CdI2 (R3m): theory against experiment

Lattice constant a: calculated: PBE+D3(BJ) 4.249 Å | lab: 4.24 Å (diffraction)
Volume: calculated: PBE+D3 36.19 Å³/atom; r²SCAN+rVV10 35.89 Å³/atom; PBE+D3(BJ) 35.46 Å³/atom; SevenNet-l3i5+D3(BJ) (machine-learned potential) 35.5 Å³/atom | lab: 35.47 Å³/atom (diffraction)
Lattice constant c: calculated: PBE+D3(BJ) 122.5 Å | lab: 123.03 Å (diffraction)